Sr2AuBi [Fm-3m] by DFT-PBEsol => calculated smallest direct gap 0.408 eV
LaO₈ScTa₂ [C2, no. 5] by evGW0@PBEsol => calculated smallest direct gap 6.088 eV
K2PdCl4 [P4/mmm] by HSEsol => calculated smallest direct gap 3.098 eV; vs expt.: optical gap = 1.83 eV (single crystal, 8 K, optical absorption)
ScAlN2 [P4/mmm], at 8 GPa by DD-PBE0 => calculated smallest direct gap 1.283 eV
RbMgAuS$_2$ [Cmme] by DFT-HSE06 => calculated smallest direct gap 3.179 eV
defect chalcopyrite CdGa2Te4 [I-4], on the lattice of MgGa2Te4 by revPBE0 => calculated smallest direct gap 2.610 eV
Al$_2$NP [Pmc2$_1$] by mBJ => calculated smallest direct gap 1.581 eV
Cs$_3$TeO$_4$F [P$\bar{4}$3m] by DD-RSH-CAM => calculated smallest direct gap 8.227 eV
TlSiS3 [P-31m] by r2SCAN+D3(BJ) => calculated smallest direct gap 1.166 eV
SiC [Imm2], +1.5% biaxial strain in the (010) plane by PBE0 => calculated smallest direct gap 3.299 eV; vs expt.: unstrained SiC (3C, F-43m): smallest direct gap = 6.0 eV (298 K)
aluminum antimonide [P4$_2$/mnm], lattice parameters set to GaSb values by DFT-HSE06 => calculated smallest direct gap 1.635 eV; vs expt.: unstrained AlSb (zincblende, F-43m): smallest direct gap = 2.39 eV (at zone centre, extrapolated to 0 K)
ilmenite-type ZnSnO3 [R-3], +3% biaxial strain in the (0001) plane by DFT-HSE06 => calculated smallest direct gap 3.082 eV; vs expt.: unstrained ZnSnO3 (R-3): band gap = 3.7 eV (powder, optical absorption)
CaSnP2 [I-42d] by DFT (LDA) => calculated smallest direct gap 1.401 eV
Mg3CaO4 [Cmmm] by DFT-r2SCAN => calculated smallest direct gap 4.936 eV
ilmenite-type zinc metagermanate by GW (G0W0 from r2SCAN) => calculated smallest direct gap 4.983 eV
Na$_4$H$_2$O$_2$BrCl [Pm], [010] axis strained uniaxially by -3% by TASK => calculated smallest direct gap 6.592 eV